Calculated properties

At the r²SCAN level, P substituting for C in Na2PdC2 (space group P-3m1) (1 in 12) shows an a-axis lattice constant of 4.478 Å, a cell length c of 5.339 Å, an average nearest-neighbor distance at the doped site of 1.590 Å and a lattice volume change on a per-atom basis of 3.742 %.
According to PBE+D3(BJ), VBiP2Br2 (space group Pm, No. 6) has an a-axis lattice constant of 5.758 Å, a cell length b of 3.664 Å, a cell length c of 6.771 Å, a volumetric mass density of 5.616 g/cm^3, a mean nearest-neighbour distance of 2.482 Å and an angle between the a and c axes of the conventional cell of 94.28 °.
According to GGA-PBE, a (110) slab of PbAg (thickness ≈ 13 Å) has an a-axis lattice constant of 3.662 Å, a cell length b of 5.179 Å, a mean nearest-neighbour distance of 3.104 Å and a vertical distance between the top and bottom atoms of 10.54 Å.
At the r²SCAN level, ordered ZnSn0.5Si0.5O3 (space group R3, No. 146) shows an a-axis lattice constant of 5.061 Å and a cell length c of 13.70 Å.
According to GGA-PBEsol, Hf substituting for Ti (HfTi) in Ni3TiAs4 (space group P-3m1, No. 164) (substituted fraction x = 1/4) has an a-axis lattice constant of 3.569 Å, a cell length c of 10.66 Å, an average distance from the dopant site to its 8 nearest neighbors of 2.694 Å and a lattice volume change on a per-atom basis of 1.086 %.
At the GGA-PBEsol level, La substituting for Sr (LaSr) (site 2 of 3) in RuTiZrSr3O9 (space group P3m1, No. 156) (doped with 16.7% lanthanum) shows an a-axis lattice constant of 5.610 Å, a cell length c of 6.901 Å and a lattice volume change on a per-atom basis of 0.143 %.
According to GGA-PBEsol, GeSi3C3Sn (space group R3m, No. 160) has an a-axis lattice constant of 3.346 Å, a cell length c of 34.23 Å, a volumetric mass density of 4.677 g/cm^3, a mean nearest-neighbour distance of 1.955 Å and a min. internuclear distance of 1.862 Å.
At the GGA-PBEsol level, Ca2Au2Pb (space group P4/mbm) shows an a-axis lattice constant of 7.925 Å, a cell length c of 3.866 Å, a volumetric mass density of 9.319 g/cm^3, a mean nearest-neighbour distance of 2.933 Å and a min. internuclear distance of 2.782 Å. As measured, it has a = 8.038, c = 3.825 Å (293 K, diffraction).
According to PBE+D3(BJ), Sb6S2Se3Te4 (space group P1, No. 1) has an a-axis lattice constant of 4.100 Å, a cell length b of 9.895 Å and a cell length c of 10.82 Å.
According to GGA-PBEsol, HCdOCl (space group P6_3mc, No. 186) has an a-axis lattice constant of 3.667 Å and a cell length c of 10.20 Å. When HCdOCl (P63mc) is measured, a = 3.66, c = 10.27 Å (CdI2 type).
At the GGA-PBE level, Ti5Nb2N7 (space group C2/m) shows an a-axis lattice constant of 10.10 Å, a cell length b of 3.036 Å and a cell length c of 9.124 Å.
According to GGA-PBE, Li4H3O3Br (space group P21/m) has an a-axis lattice constant of 5.458 Å, a cell length b of 7.628 Å, a cell length c of 6.554 Å and an angle between the a and c axes of the conventional cell of 93.90 °.